First-principles data

Formula, Space group, Case, Theory, Remark, Result, measured
trigonal BeMg2Se2Te, P3m1, -, MACE-MPA-0 (machine-learned potential), without LO-TO splitting, top optical phonon 489 cm-1, -
orthorhombic LaLuSe3, Pnma, -, HSE06, -, calculated smallest direct gap 2.935 eV, -
tetragonal ScTi4Mg5, P4/mmm, -, PET-OMat-S (machine-learned potential), -, elastic constant C44 55.95 GPa; Poisson's ratio (Hill average) 0.284; longitudinal speed of sound in a polycrystal 5.924 km/s; transverse speed of sound in a polycrystal 3.254 km/s; elastic Debye temperature 397.9 K, -
monoclinic Sc2CuC2, C2/m, -, AM05, -, density of states within about 0.2 eV of the Fermi level 0.464 states/eV per atom, -
triclinic C16H11ITe, P1, -, rVV10, -, calculated band gap 0.63 eV, -
tetragonal Ti2TaNbCu2Al10, I4/mmm, -, r2SCAN, -, energy of formation -0.28 eV/atom, -
tetragonal TiMnCo6, P4/mmm, "(001) biaxial strain, ε = +1.5%", r2SCAN, doubtful, net moment 1.48 μB/atom, -
tetragonal Mg3Y4Ga, P4/mmm, -, v2-sregTM, -, density of states within about 0.2 eV of the Fermi level 0.951 states/eV per atom, -
tetragonal Ru3Mo4, I4/mmm, -, HSE06, -, energy of formation 0.24 eV/atom, -
BaZn2As2, P-3m1, -1% biaxial strain in the (0001) plane, r2SCAN-L, -, "median energy of the optical transitions 3.363 eV; energy relative to the unstrained cell 0.841 meV/atom; mean in-plane stress, positive in tension -1.227 GPa", -
β-PbO, Pbcm, -1.6% uniaxial deformation along [001], HSE06+D3, -, "calculated smallest direct gap 3.458 eV; energy relative to the unstrained cell 1.455 meV/atom; uniaxial stress, positive in tension -1.385 GPa", "unstrained PbO (P4/nmm): smallest direct gap = 2.84 eV (300 K, optical absorption)"
MoWIr4Cd2, P4/mmm, -, PET-OMat-S (machine-learned potential), -, lowest optical phonon at the zone centre (negative if imaginary) 97.61 cm⁻¹, -
Na2Li2CaBi2, R-3m, -, HSE06, -, mean electron mass 0.07 m_e, -
hexagonal ZnAl2B6, P6/mmm, constrained to the MgAl2B6 lattice, PBEsol, -, bulk modulus 183 GPa, -
rhombohedral Sc6MoO12, R-3, -, PET-OMat-S (machine-learned potential), without LO-TO splitting, top optical phonon 750 cm-1, -
orthorhombic Mg2CdSnSe4, Pmm2, -, LDA, -, calculated band gap 0.00 eV, -
orthorhombic ZrTaHf6, Amm2, -, optB86b-vdW, -, energy of formation 0.08 eV/atom, -
monoclinic IrPd3Ge4, Pm, -, SevenNet-l3i5 (machine-learned potential), -, lowest optical phonon at the zone centre (negative if imaginary) 64.36 cm⁻¹, -
triclinic C4H8N2O2Se, P-1, "(010) biaxial strain, ε = -1%", rVV10, doubtful, mean electron mass 3.70 m_e, -
rhombohedral Fe2Ir2Pd3, R3m, constrained to the Fe2Co2Pd3 lattice, PBEsol+DMFT, -, largest lasting moment of a d shell in the paramagnet 2.103 μB; largest instantaneous moment of a d shell 2.547 μB, -
rhombohedral NaSbSe2, R-3m, -, HSE06, -, calculated band gap 1.16 eV, "NaSbSe2 (Fm-3m): band gap = 1.3 eV (298 K, approximate)"
monoclinic Ru4Rh2NiAl7, C2/m, at a pressure of 6 GPa, SOGGA, -, density of states within about 0.4 eV of the Fermi level 0.329 states/eV per atom, -
CaFeNiSi2, I-4m2, -, MACE-MPA-0 (machine-learned potential), -, elastic constant C44 70.41 GPa; Poisson's ratio (Hill average) 0.238; longitudinal speed of sound in a polycrystal 6.486 km/s; transverse speed of sound in a polycrystal 3.802 km/s; elastic Debye temperature 504.1 K, -
orthorhombic Ag3AlS4, Amm2, -, PBEsol, -, volume 21.3 Å³/atom, -
rhombohedral KInCl3, R-3, -, PBEsol, -, lowest optical phonon at the zone centre (negative if imaginary) 53.43 cm⁻¹, -
trigonal Mg2Y3Al, P-3m1, -, HSE12s, -, density of states within about 0.2 eV of the Fermi level 0.732 states/eV per atom, -
tetragonal Ti4NiRh, P4/mmm, "(001) biaxial strain, ε = -3%", PBEsol, -, volume 14.2 Å³/atom, -
trigonal SiSn, P-3m1, -1% uniaxial deformation along [11-20], SG4, -, volume 26.5 Å³/atom, -
monoclinic Sc4SiO8, C2/m, -, MACE-MPA-0 (machine-learned potential), -, energy of formation -3.37 eV/atom, -
akimotoite (MgSiO3), -, -4.5% uniaxial deformation along [1-100], rigid-ion Morse (force field), -, "energy relative to the unstrained cell 15.66 meV/atom; uniaxial stress, positive in tension -12.89 GPa", -
tetragonal CoNi6Sb, P4/mmm, -, PET-OMat-S (machine-learned potential), -, bulk modulus 178 GPa, -
orthorhombic GeCl2F3I, Cmce, at a pressure of 0.5 GPa, HSE06+D3(BJ), doubtful, mean electron mass 0.92 m_e, -